Within r2SCAN+rVV10, Nb3Sn7 (P-1) is found to have an atomic volume of 23.3 Å³/atom.
Within r2SCAN+rVV10, Ag3BO3 (R32) is found to have an atomic volume of 13.0 Å³/atom. Measurements on Ag3BO3 (R32) find a volume of 13.59 Å³/atom (diffraction).
Within r2SCAN+rVV10, Th2PtSnGe2 (Imm2) is found to have an atomic volume of 23.5 Å³/atom.
Ta2Os (I4/mmm) was studied in r2SCAN, where its atomic volume equals 16.6 Å³/atom.
Within r2SCAN+rVV10, YSbSe (I4/mmm) is found to have an atomic volume of 25.2 Å³/atom.
IrBe (Cmcm) was studied in PBE, where its atomic volume equals 11.0 Å³/atom.
Within r2SCAN, ScHf2S6 (R-3m) is found to have an atomic volume of 23.2 Å³/atom.
La2Ni2As (Cmcm) was studied in r2SCAN+rVV10, where its atomic volume equals 21.6 Å³/atom.
HgZn2F6 (P-31m) was studied in r2SCAN+rVV10, where its atomic volume equals 13.0 Å³/atom.
Within r2SCAN, BaZnO2 (P3121) is found to have an atomic volume of 16.8 Å³/atom. As measured, BaZnO2 (P3121) has a volume of 16.84 Å³/atom (diffraction).
KCuZnS2 (I-4m2) was studied in r2SCAN, where its atomic volume equals 19.9 Å³/atom.
Within r2SCAN+rVV10, TlCuSiTe4 (I-4) is found to have an atomic volume of 30.4 Å³/atom.
Within r2SCAN, La3Cr2N6 (C2/m) is found to have an atomic volume of 13.6 Å³/atom.
AlAsO4 (R32) was studied in r2SCAN, where its atomic volume equals 17.4 Å³/atom. Experiment gives AlAsO4 (P3121) a volume of 13.68 Å³/atom (diffraction).
GdAlO3 perovskite was studied in r2SCAN, where its atomic volume equals 10.4 Å³/atom. When GdAlO3 (Pnma) is measured, the volume is 10.38 Å³/atom (295 K, diffraction).
Within r2SCAN, PrRh6Ge4 (P-6m2) is found to have an atomic volume of 15.7 Å³/atom.
Within r2SCAN+rVV10, NaSbClF5 (P1) is found to have an atomic volume of 16.6 Å³/atom.
Within r2SCAN, AcNiAl (P-62m) is found to have an atomic volume of 21.9 Å³/atom.
TiTeSe (P3m1) was studied in r2SCAN+D4, where its atomic volume equals 25.6 Å³/atom.
Within r2SCAN, RbCuSe (P63/mmc) is found to have an atomic volume of 26.1 Å³/atom.
Within r2SCAN+rVV10, Lu2Te3 (R-3) is found to have an atomic volume of 33.2 Å³/atom.
Within r2SCAN, Hf2PS2 (R-3m) is found to have an atomic volume of 21.2 Å³/atom.
Within r2SCAN+rVV10, Rh4Hg2B3 (Amm2) is found to have an atomic volume of 13.1 Å³/atom.
SrLaH5 (P4/mmm) was studied in r2SCAN, where its atomic volume equals 13.0 Å³/atom.
Within r2SCAN, ScPdGa4 (Cmcm) is found to have an atomic volume of 17.1 Å³/atom.
Co7Al8 (P4/m) was studied in r2SCAN, where its atomic volume equals 11.6 Å³/atom.
MgScAlO4 (P2/m) was studied in PBE, where its atomic volume equals 11.0 Å³/atom.
W10ZnC10 (P3m1) was studied in r2SCAN, where its atomic volume equals 10.8 Å³/atom.
Within r2SCAN, KBi2CuS4 (P2/m) is found to have an atomic volume of 25.0 Å³/atom. In experiments on KBi2CuS4 (Cmc21), the volume is 24.71 Å³/atom (diffraction).
Within r2SCAN, Nd4PO4I (Cmcm) is found to have an atomic volume of 21.7 Å³/atom.
Within r2SCAN, Li2PdH6 (Fm-3m) is found to have an atomic volume of 8.2 Å³/atom.
Within r2SCAN+rVV10, Pt2Pb (I4/mmm) is found to have an atomic volume of 20.3 Å³/atom.